Task: estimate the vdW-DF result for cubic perovskite SnPbO$_3$.
Answer: G$_H$ 77.95 GPa, modulus of elasticity (Hill average) 194.9 GPa, elastic stiffness coefficient c$_{11}$ 242.6 GPa, elastic stiffness coefficient c$_{12}$ 73.74 GPa and elastic stiffness coefficient c$_{44}$ 73.89 GPa

Task: estimate the SevenNet-0 (machine-learned potential) result for Mg2ZrSiO6 [R3].
Answer: G$_H$ 79.44 GPa, modulus of elasticity (Hill average) 201.1 GPa, elastic stiffness coefficient c$_{11}$ 308.9 GPa, elastic stiffness coefficient c$_{12}$ 133.2 GPa, elastic stiffness coefficient c$_{13}$ 66.93 GPa and elastic stiffness coefficient c$_{33}$ 193.1 GPa

Task: estimate the PET-OMat-S (machine-learned potential) result for Ce4AuCdCu2 [Pmmm].
Answer: G$_H$ 32.33 GPa and modulus of elasticity (Hill average) 83.28 GPa

Q: What does PBE give for InNi$_2$Ti$_2$P [R3m, No. 160]?
A: The G$_H$ is 64.93 GPa, the modulus of elasticity (Hill average) is 167.7 GPa, the elastic stiffness coefficient c$_{11}$ is 218.2 GPa, the elastic stiffness coefficient c$_{12}$ is 94.01 GPa and the elastic stiffness coefficient c$_{13}$ is 88.36 GPa.

Task: estimate the PET-MAD-S 1.6 (machine-learned potential) result for Li$_2$CsCl$_3$ [Cmcm, No. 63].
Answer: G$_H$ 7.00 GPa, modulus of elasticity (Hill average) 17.63 GPa, ν (Hill average) 0.260, longitudinal sound velocity v$_l$ (polycrystalline) 2.881 km/s, shear sound speed (polycrystalline) 1.641 km/s and θ$_D$ from elastic constants 181.1 K

Task: estimate the PBE result for cubic HfO$_2$.
Answer: G$_H$ 121.5 GPa, modulus of elasticity (Hill average) 314.4 GPa, elastic stiffness coefficient c$_{11}$ 585.5 GPa, elastic stiffness coefficient c$_{12}$ 89.35 GPa and elastic stiffness coefficient c$_{44}$ 71.98 GPa
Experiment gives HfO2 (P21/c) a shear modulus of 109.2 GPa (powder, sonic resonance at room temperature). Experiment gives HfO2 (monoclinic, P21/c) a Young's modulus of 240 GPa (298 K).

Q: What does SevenNet-l3i5 (machine-learned potential) give for TiSiC$_2$ [P3m1, No. 156]?
A: The G$_H$ is 53.54 GPa, the modulus of elasticity (Hill average) is 146.1 GPa, the elastic stiffness coefficient c$_{11}$ is 270.7 GPa, the elastic stiffness coefficient c$_{12}$ is 117.1 GPa, the elastic stiffness coefficient c$_{13}$ is 154.1 GPa and the elastic stiffness coefficient c$_{33}$ is 224.2 GPa.

Q: What does GFN1-xTB (tight binding) give for ordered Ge$_{0.75}$Si$_{0.25}$ [P-4m2, No. 115]?
A: The G$_H$ is 36.46 GPa, the modulus of elasticity (Hill average) is 93.70 GPa, the elastic stiffness coefficient c$_{11}$ is 126.0 GPa, the elastic stiffness coefficient c$_{12}$ is 38.18 GPa, the elastic stiffness coefficient c$_{13}$ is 54.30 GPa and the elastic stiffness coefficient c$_{33}$ is 108.5 GPa.

Task: estimate the PET-OMAD-S+D3(BJ) (machine-learned potential) result for loellingite FeAs$_2$.
Answer: G$_H$ 87.10 GPa and modulus of elasticity (Hill average) 220.2 GPa

Q: What does PET-OMAD-S (machine-learned potential) give for GaScYN$_3$ [P3m1, No. 156]?
A: The G$_H$ is 71.75 GPa, the modulus of elasticity (Hill average) is 190.8 GPa, the elastic stiffness coefficient c$_{11}$ is 332.8 GPa, the elastic stiffness coefficient c$_{12}$ is 139.0 GPa, the elastic stiffness coefficient c$_{13}$ is 92.78 GPa and the elastic stiffness coefficient c$_{33}$ is 364.8 GPa.

Q: What does MACE-MPA-0 (machine-learned potential) give for zinc-blende ZnO?
A: The G$_H$ is 41.40 GPa, the modulus of elasticity (Hill average) is 112.2 GPa, the elastic stiffness coefficient c$_{11}$ is 157.7 GPa, the elastic stiffness coefficient c$_{12}$ is 115.2 GPa, the elastic stiffness coefficient c$_{44}$ is 64.56 GPa and the ν (Hill average) is 0.355.
Measurements on ZnO (P63mc) find a shear modulus of 45.5 GPa (single crystal, 298 K) and a Poisson's ratio of 0.345 (isotropic average of measured elastic constants). Measurements on ZnO (wurtzite, P63mc) find a Young's modulus of 124 GPa.

Q: What does GFN1-xTB (tight binding) give for AlGa$_2$P$_2$As [P3m1, No. 156]?
A: The G$_H$ is 33.90 GPa, the modulus of elasticity (Hill average) is 86.51 GPa, the elastic stiffness coefficient c$_{11}$ is 118.2 GPa, the elastic stiffness coefficient c$_{12}$ is 44.83 GPa, the elastic stiffness coefficient c$_{13}$ is 34.34 GPa and the elastic stiffness coefficient c$_{33}$ is 116.3 GPa.

Task: estimate the PET-OMAD-S (machine-learned potential) result for WO$_3$ [P4/nmm, No. 129].
Answer: G$_H$ 94.78 GPa, modulus of elasticity (Hill average) 240.5 GPa, energy relative to the P6/mmm phase -20.18 meV per atom, ν (Hill average) 0.269, longitudinal sound velocity v$_l$ (polycrystalline) 6.579 km/s and shear sound speed (polycrystalline) 3.701 km/s

Q: What does LDA give for ScN [P63mc] (on the lattice of InN)?
A: The G$_H$ is 53.43 GPa, the modulus of elasticity (Hill average) is 137.5 GPa, the elastic stiffness coefficient c$_{11}$ is 192.9 GPa, the elastic stiffness coefficient c$_{12}$ is 84.41 GPa and the elastic stiffness coefficient c$_{13}$ is 73.73 GPa.

Task: estimate the MACE-MPA-0 (machine-learned potential) result for B2 TiCu [Pm-3m].
Answer: G$_H$ 24.17 GPa, modulus of elasticity (Hill average) 67.69 GPa, elastic stiffness coefficient c$_{11}$ 115.1 GPa, elastic stiffness coefficient c$_{12}$ 112.6 GPa and elastic stiffness coefficient c$_{44}$ 74.54 GPa
In experiments on TiCu (amorphous), the Young's modulus is 96.7 GPa (293 K).

Task: estimate the PET-MAD-S 1.6 (machine-learned potential) result for ordered Nb$_{0.5}$Ta$_{0.5}$ [Cmmm, No. 65] (at the lattice parameters of NbW).
Answer: G$_H$ 27.18 GPa, modulus of elasticity (Hill average) 76.72 GPa, ν (Hill average) 0.411, longitudinal sound velocity v$_l$ (polycrystalline) 3.665 km/s, shear sound speed (polycrystalline) 1.422 km/s and θ$_D$ from elastic constants 187.0 K
When unstrained Nb0.5Ta0.5 (alloy, Im-3m) is measured, the Debye temperature is 260 K (calorimetric, low-temperature specific heat).

Task: estimate the MACE-MPA-0+D3(BJ) (machine-learned potential) result for ordered Ga$_{0.2}$Al$_{0.8}$P [Imm2, No. 44].
Answer: G$_H$ 43.02 GPa, modulus of elasticity (Hill average) 112.6 GPa, ν (Hill average) 0.309, empirically estimated Vickers hardness 6.496 GPa, longitudinal sound velocity v$_l$ (polycrystalline) 7.537 km/s and shear sound speed (polycrystalline) 3.964 km/s

Q: What does Stillinger-Weber (force field) give for zinc-blende CdSe [F-43m]?
A: The G$_H$ is 31.25 GPa, the modulus of elasticity (Hill average) is 78.48 GPa and the energy difference ΔE with respect to the wurtzite phase is 0.00 meV per atom.
In the lab, CdSe (F-43m) shows a Young's modulus of 53 GPa (film, on GaSb (211)B substrate, nanoindentation). In the lab, CdSe (P63mc) shows a shear modulus of 15.3 GPa.

Q: What does PET-OMAD-S (machine-learned potential) give for ordered Ti$_{0.5}$Hf$_{0.5}$Si$_2$ [F222, No. 22]?
A: The G$_H$ is 90.99 GPa and the modulus of elasticity (Hill average) is 222.5 GPa.

Q: What does MACE-MPA-0+D3(BJ) (machine-learned potential) give for MgZnSc4O8 [F-43m]?
A: The G$_H$ is 72.20 GPa, the modulus of elasticity (Hill average) is 188.2 GPa, the elastic stiffness coefficient c$_{11}$ is 230.6 GPa, the elastic stiffness coefficient c$_{12}$ is 123.9 GPa, the elastic stiffness coefficient c$_{44}$ is 88.45 GPa and the ν (Hill average) is 0.303.

Q: What does PET-OMAD-S (machine-learned potential) give for ordered PbS$_{0.25}$Se$_{0.75}$ [Imma, No. 74]?
A: The G$_H$ is 22.01 GPa, the modulus of elasticity (Hill average) is 57.37 GPa, the maximum phonon frequency at Γ (simulation cell) is 175.9 cm-1 and the total energy with respect to the Pmm2-ordered phase is -0.948 meV per atom.

Task: estimate the rev-vdW-DF2 result for La$_2$GeI$_2$ [R-3m, No. 166].
Answer: G$_H$ 13.07 GPa, modulus of elasticity (Hill average) 33.11 GPa, elastic stiffness coefficient c$_{11}$ 57.89 GPa, elastic stiffness coefficient c$_{12}$ 16.25 GPa and elastic stiffness coefficient c$_{13}$ 11.81 GPa

Q: What does EAM (force field) give for PdPt$_2$Fe$_9$ [P4/mmm, No. 123]?
A: The G$_H$ is 33.79 GPa, the modulus of elasticity (Hill average) is 94.32 GPa, the elastic stiffness coefficient c$_{11}$ is 176.7 GPa, the elastic stiffness coefficient c$_{12}$ is 136.9 GPa, the elastic stiffness coefficient c$_{13}$ is 148.0 GPa and the elastic stiffness coefficient c$_{33}$ is 149.4 GPa.

Task: estimate the EAM (force field) result for Ti$_3$W$_4$Ta [Cmmm, No. 65].
Answer: G$_H$ 82.71 GPa, modulus of elasticity (Hill average) 216.5 GPa, ν (Hill average) 0.309, longitudinal sound velocity v$_l$ (polycrystalline) 4.772 km/s, shear sound speed (polycrystalline) 2.510 km/s and θ$_D$ from elastic constants 326.6 K

Task: estimate the PET-MAD-S 1.6 (machine-learned potential) result for zinc-blende CdTe.
Answer: G$_H$ 9.21 GPa, modulus of elasticity (Hill average) 25.51 GPa, elastic stiffness coefficient c$_{11}$ 43.40 GPa, elastic stiffness coefficient c$_{12}$ 33.72 GPa, elastic stiffness coefficient c$_{44}$ 14.15 GPa and ν (Hill average) 0.385
Experiment gives it a shear modulus of 14.2 GPa, a Young's modulus of 36.5 GPa (polycrystal, 298 K, hot-pressed), a C11 of 56.2 GPa (zinc blende, 77 K), a C12 of 36.5 GPa (cubic, single crystal, 300 K, ultrasonic or resonance frequency), a C44 of 19.9 GPa (cubic, single crystal) and a Poisson's ratio of 0.41 (zincblende).

Task: estimate the SevenNet-l3i5 (machine-learned potential) result for TiNbSr$_2$O$_6$ [P4/mmm, No. 123].
Answer: G$_H$ 81.05 GPa, modulus of elasticity (Hill average) 208.6 GPa, ν (Hill average) 0.287, longitudinal sound velocity v$_l$ (polycrystalline) 7.183 km/s, shear sound speed (polycrystalline) 3.928 km/s and θ$_D$ from elastic constants 554.3 K

Task: estimate the SevenNet-l3i5 (machine-learned potential) result for SnGaRu$_6$ [P-6m2, No. 187].
Answer: G$_H$ 15.61 GPa, modulus of elasticity (Hill average) 45.84 GPa, elastic stiffness coefficient c$_{11}$ 259.4 GPa, elastic stiffness coefficient c$_{12}$ 241.6 GPa, elastic stiffness coefficient c$_{13}$ 214.4 GPa and elastic stiffness coefficient c$_{33}$ 350.8 GPa

Q: What does PET-OMat-S (machine-learned potential) give for ZnSiPAs [R3m]?
A: The G$_H$ is 25.77 GPa, the modulus of elasticity (Hill average) is 68.62 GPa, the elastic stiffness coefficient c$_{11}$ is 99.00 GPa, the elastic stiffness coefficient c$_{12}$ is 66.21 GPa, the elastic stiffness coefficient c$_{13}$ is 34.92 GPa and the elastic stiffness coefficient c$_{33}$ is 140.4 GPa.

Q: What does MACE-MPA-0 (machine-learned potential) give for NiCoFe$_2$B$_4$ [Pm, No. 6]?
A: The G$_H$ is 124.9 GPa, the modulus of elasticity (Hill average) is 322.2 GPa, the ν (Hill average) is 0.290, the longitudinal sound velocity v$_l$ (polycrystalline) is 7.642 km/s, the shear sound speed (polycrystalline) is 4.157 km/s and the θ$_D$ from elastic constants is 695.3 K.

Q: What does PET-OMAD-S (machine-learned potential) give for rock-salt ScS [Fm-3m, No. 225]?
A: The G$_H$ is 58.34 GPa, the modulus of elasticity (Hill average) is 147.7 GPa, the elastic stiffness coefficient c$_{11}$ is 267.6 GPa, the elastic stiffness coefficient c$_{12}$ is 23.76 GPa, the elastic stiffness coefficient c$_{44}$ is 33.85 GPa and the ν (Hill average) is 0.266.

Q: What does PET-OMat-S (machine-learned potential) give for fluorite-type Al$_2$Pt?
A: The G$_H$ is 20.01 GPa, the modulus of elasticity (Hill average) is 57.13 GPa, the elastic stiffness coefficient c$_{11}$ is 151.0 GPa, the elastic stiffness coefficient c$_{12}$ is 122.6 GPa, the elastic stiffness coefficient c$_{44}$ is 25.22 GPa and the ν (Hill average) is 0.428.

Q: What does PET-MAD-S 1.6 (machine-learned potential) give for CuAg$_5$Ge$_2$ [Pm, No. 6]?
A: The G$_H$ is 17.00 GPa and the modulus of elasticity (Hill average) is 48.10 GPa.